We ran r²SCAN on NaNb2O4 (Pmm2) (remark: the magnetic order is undecided) and found that its magnetic moment per atom is 0.04 μB per atom.

When MnSO4 (Imma) is calculated with r²SCAN, the V/N is 13.7 Å3/atom. Measurements on MnSO4 (Cmcm) find a volume of 12.09 Å³/atom (diffraction).

We ran a fit to the RPA's screening (on r2SCAN's bands) on Rb2MgH4 (Pnma) and found that its inverse range of the dielectric screening is 1.14 Å⁻¹.

When HgHfSe2 (P-3m1) is calculated with r2SCAN+rVV10, the V/N is 26.3 Å3/atom.

When kesterite-type Cu2ZnSiSe4 is calculated with r2SCAN+rVV10, the bulk modulus K is 75 GPa.

We ran r²SCAN on KRu2Sb2 (I4/mmm, no. 139) and found that its calculated E_gap is 0.00 eV.

We ran HSE06 on CsCdScS3 (R3m) and found that its calculated E_gap is 2.83 eV.

We ran r²SCAN on CsGeBr3 (Amm2, no. 38) and found that its heat of formation is -1.24 eV per atom.

We ran r²SCAN on ScMgAg (P4/nmm, no. 129) and found that its heat of formation is -0.17 eV per atom.

When Fe3ZnC (R-3m, no. 166) is calculated with r²SCAN, the magnetic moment per atom is 0.00 μB per atom.

When LiTaO3 (Im-3) is calculated with r²SCAN, the crystal density is 7.31 g/cm^3, the E_compound − E_competing phases is 42 meV/atom and the E_coh is 6.51 eV per atom. When LiTaO3 (R3c) is measured, the density is 7.3 g/cm³.

We ran HSE06 on K2MnPdF6 (Fm-3m) and found that its heat of formation is -2.50 eV per atom.

We ran r²SCAN on Mn(CN)2 (P42nm, no. 102) and found that its V/N is 22.5 Å3/atom.

We ran r2SCAN+rVV10 on LiY2PS2 (P-3m1) and found that its calculated minimum vertical gap between the valence and conduction bands is 1.85 eV.

When OsCuAl3 (P3m1, no. 156) is calculated with r²SCAN, the magnetic moment per atom is 0.00 μB per atom.

We ran r²SCAN on Cs2NiSb2 (I4/m) and found that its V/N is 49.9 Å3/atom.